Simulation summary

At the r2SCAN+U level, K₃Cu₂CrCl₉ (C2/m) shows a Cu atomic magnetic moment μ(Cu) of 0.31 μ_B and a Cr atomic magnetic moment μ(Cr) of 2.75 μ_B.
At the r2SCAN+U level, PbPuCl₆ (R-3) shows a Pu atomic magnetic moment μ(Pu) of 3.88 μ_B.
At the r2SCAN+rVV10 level, La₄FeBi₂ (I4/mmm) shows a Fe atomic magnetic moment μ(Fe) of -0.05 μ_B.
At the r2SCAN level, AgSn4(PO4)6 (P-1) shows an Ag atomic magnetic moment μ(Ag) of 0.42 μ_B.
According to r2SCAN+U, Cs₂CaMnF₆ (Fm-3m) has a Mn atomic magnetic moment μ(Mn) of 4.30 μ_B.
At the r2SCAN level, Sr₂PtGa (P2₁/m) shows a Pt atomic magnetic moment μ(Pt) of 0.06 μ_B and a Ga atomic magnetic moment μ(Ga) of 0.05 μ_B.
At the r2SCAN+rVV10 level, C₁₂H₈Br₂N₄Ni (Pnnm) shows a Ni atomic magnetic moment μ(Ni) of 1.55 μ_B and a Br atomic magnetic moment μ(Br) of 0.12 μ_B.
According to r2SCAN, Fe2Co3Pt4 (C2/m) has a Fe atomic magnetic moment μ(Fe) of 3.32 μ_B.
According to r2SCAN, double perovskite La₂CuIrO₆ (P2₁/c) has a Cu atomic magnetic moment μ(Cu) of 0.58 μ_B and an Ir atomic magnetic moment μ(Ir) of 0.54 μ_B. In the lab, La2CuIrO6 (triclinic double perovskite, P-1) shows an ordered moment of 0.69 μB (for Cu, 1.6 K, neutron powder diffraction) and an ordered moment of 0.45 μB (for Ir, 1.6 K, neutron powder diffraction).
At the r2SCAN level, Fe₃Ni₂Pd₃ (Pmmm) shows a Ni atomic magnetic moment μ(Ni) of 0.85 μ_B.
According to r2SCAN+U, Cs₂CrH₄F₁₀ (P2₁/c) has a Cr atomic magnetic moment μ(Cr) of 1.62 μ_B.
At the r2SCAN level, FeCr₂S₄ (C2/m) shows a Fe atomic magnetic moment μ(Fe) of -3.35 μ_B and a Cr atomic magnetic moment μ(Cr) of 2.66 μ_B. In the lab, FeCr2S4 (Fd-3m) shows an ordered moment of 3.69 μB (for Fe, at 4 K, by neutron diffraction, on a powder). In the lab, FeCr2S4 (cubic spinel, Fd-3m) shows an ordered moment of 2.64 μB (for Cr, 4 K, neutron powder diffraction).